Computed values

r²SCAN+rVV10 predicts that BiCd2SbI4 (P2/m, No. 10) has a shear modulus of 10 GPa and a Young's modulus of 25 GPa.
r2SCAN gives Pb2OF2 (P42/nmc) a mean electron effective mass of 0.59 m_e.
r²SCAN+rVV10 predicts that GaAsSe (P-3m1, No. 164) has a bulk modulus of 33 GPa.
perturbation theory (r²SCAN) predicts that cadmium phosphide (CdP) (Pbca, No. 61) (temperature: 900, bands: hse06, carriers: electrons, doping: 19) has an electronic permittivity, as AMSET was given it of 13.7.
r2SCAN predicts that Lu5CN4 (P4/nmm, No. 129) has a bulk modulus of 175 GPa.
r²SCAN+U predicts that tantalum vanadium oxide (TaV2O6) (P1, No. 1) has a volume of 11 Å³/atom.
r2SCAN gives BeP2 (Pna21) a volume of 16 Å³/atom.
r²SCAN+rVV10 predicts that cesium zinc lead antimonide (CsZnPbSb) (I4/mmm, No. 139) has a density of 6.14 g/cm³, a cohesive energy of 2.35 eV/atom and a states at Fermi level of 0.286 per eV per atom.
r²SCAN+rVV10 gives titanium niobium tin telluride (TiNb5SnTe) (Pmm2, No. 25) a bulk modulus of 171 GPa.
HSE06 gives beryllium aluminum tantalum oxide (BeAl2Ta2O9) (R-3c, No. 167) (temperature: 300) a lattice thermal conductivity along c at 300 K by the Boltzmann equation in HSE06 of 13.76 W/(m K).
Boltzmann equation in r²SCAN predicts that α-LiAlO2 (R-3m, No. 166) (temperature: 300) has a mean lattice thermal conductivity at 300 K by the Boltzmann equation in r2SCAN of 24.03 W/(m K), a lattice thermal conductivity in r2SCAN at 300 K in the worst direction of 10.9 W/(m K), a ratio of the best direction's lattice thermal conductivity to the worst's at 300 K by the Boltzmann equation in r2SCAN of 2.80, a mean width of the phonons, as a share of their frequency, at 300 K by the Boltzmann equation in r2SCAN of 1.40 % and a share of the lattice thermal conductivity that is tunnelling between modes at 300 K by the Boltzmann equation in r2SCAN of 2.00 %. Measurements on LiAlO2 (P41212) find a thermal conductivity of 13.5 W/(m K) (300 K, experimental value quoted from Ortiz et al.).
PBE0 gives actinium zirconium niobium oxide (AcZrNbO6) (P312, No. 149) a static dielectric constant of 24.
r2SCAN predicts that SiAsTe3 (R3m) has a density of 5.75 g/cm³, an energy above competing phases of 136 meV/atom, a cohesive energy of 2.80 eV/atom and a states at Fermi level of 0.47 per eV per atom.
isotropic Eliashberg theory in r²SCAN gives YB2C2 (Pbam, No. 55) (spin-orbit: if heavy) a superconducting temperature by isotropic Eliashberg theory in r2SCAN, with any correction for spin-orbit coupling of 0.2 K.
HISS gives ZnSi4C3N2 (Cmc2_1, No. 36) a computed band gap by HISS of 4.19 eV and a computed excess of the least direct gap over the band gap by HISS of 0.69 eV.
phonons alone in r²SCAN, at 300 K predicts that titanium vanadium carbide (Ti4VC5) (I4/m, No. 87) has a mean free path of electrons at 300 K in r2SCAN of 6.0 nm.
r2SCAN gives lanthanum tantalum oxide (LaTa3O9) (Pmmm, No. 47) a computed band gap of 3.1 eV. When LaTa3O9 (perovskite) is measured, the band gap is 3.87 eV.
r²SCAN+U with independent particles and r²SCAN+U's gap gives tungsten molybdenum oxide (WMo2O6) (P4_2/mnm, No. 136) a spread of the onset of absorption between polarisations of 0.00 eV, an electronic permittivity by independent particles of 6.88, an absorption coefficient at 589 nm of 9.02 per μm and a limiting solar efficiency of a film 30 nm thick of 10.7 %.
r2SCAN predicts that LaAuSc2Te6 (Cmc21) has a computed band gap of 0.5 eV.
strained cells' levels (r²SCAN, without spin-orbit coupling) gives calcium tungsten oxide (Ca2W3O8) (Cm, No. 8) an electrons' deformation potential of 0.8 eV.
r²SCAN+rVV10 gives SnSb2Te4 (R3m, No. 160) a computed band gap of 0.0 eV.
r²SCAN+rVV10 gives In7As5S3 (R3m, No. 160) a formation energy of -0.5 eV/atom.
r2SCAN predicts that nickel platinum oxide (NiPtO3) (R-3, No. 148) has a bulk modulus of 207 GPa.
HSE06 gives zinc beryllium sulfide (ZnBeS2) (Cm, No. 8) a computed least direct gap of 3.99 eV, a density of 3.39 g/cm³ and an energy above competing phases of 38 meV/atom.
r²SCAN+rVV10 predicts that TiGeO3 (R3m, No. 160) has a density of 4.63 g/cm³, an energy above competing phases of 159 meV/atom and a cohesive energy of 5.94 eV/atom.
r²SCAN+rVV10 gives rubidium thorium selenide (Rb12Th6Se19) (P1, No. 1) a density of 5.12 g/cm³, an energy above competing phases of 21 meV/atom and a cohesive energy of 4.45 eV/atom.
r²SCAN+rVV10 predicts that scandium sulfide (ScS) (P6_3/mmc, No. 194) has a bulk modulus of 108 GPa.
r2SCAN gives the (100) surface of niobium technetium nickel boride (Nb5TcNi2B6) (Amm2, No. 38) (NM calculation) a surface energy of 3.1 J/m2.
HSE06 predicts that PbTi3O7 (P21/m) (remark: without LO-TO splitting) has a highest zone-center phonon frequency of 845 cm-1.
r²SCAN+rVV10 gives actinium bismuth oxide (Ac4Bi2O3) (P4_2/nnm, No. 134) (remark: the magnetic order is undecided) a largest atomic moment of 0.07 μB, a magnetisation of 0.03 T and a size of the spin polarisation at Fermi level of 9 %.
r2SCAN predicts that the (11-21) surface of Be2AlF7 (P312) has a surface energy of 0.7 J/m2.
HSE06 predicts that NaBiTeSe (R-3m, No. 166) has a computed least direct gap of 1.94 eV.